First-principles data

When AgInTe2 (I-42d) is measured, the volume is 33.02 Å³/atom (diffraction). DFT-r2SCAN gives silver indium telluride (space group I-42d) a mean atomic volume of 34.1 A^3/atom. DFT-r2SCAN predicts that Ag2CdSnTeS2Se (space group Cm) (-1.2% uniaxial strain along [010]) has a mean atomic volume of 27.4 A^3/atom. HISS gives CaCuO2 (space group Cmmm) (-3% biaxial strain parallel to (010)) a mean atomic volume of 11.0 A^3/atom. DFT-PBEsol predicts that Rh5Ge (space group C2/m) (P = 6 GPa) has a mean atomic volume of 13.3 A^3/atom. Experimentally, unstrained SnSe (Fm-3m) has a volume of 27.27 Å³/atom (diffraction). AM05 gives rock-salt SnSe (space group Fm-3m) (+2.25% biaxial strain in the (111) plane) a mean atomic volume of 27.5 A^3/atom. DFT-HSE06 gives SbTiO3 (space group R3m) a mean atomic volume of 13.8 A^3/atom. DFT-r2SCAN gives Ta2PdSb3 (space group P-4m2) a mean atomic volume of 20.4 A^3/atom. DFT-r2SCAN gives Y4Pt4GaSn (space group P4/m) a mean atomic volume of 21.5 A^3/atom. DFT-r2SCAN predicts that La6In2C (space group Fm-3m) (at 6 GPa) has a mean atomic volume of 27.0 A^3/atom. DFT-HSE06 predicts that Al2TaC2 (space group Immm) (P = 1.5 GPa) has a mean atomic volume of 11.7 A^3/atom. DFT-HSE06 gives CoSc2O (space group R-3m) (-1% uniaxial strain along [0001]) a mean atomic volume of 13.4 A^3/atom. r2SCAN+D3(BJ) gives In7GaSe4S4 (space group P3m1) (-3% biaxial strain parallel to (0001)) a mean atomic volume of 26.2 A^3/atom.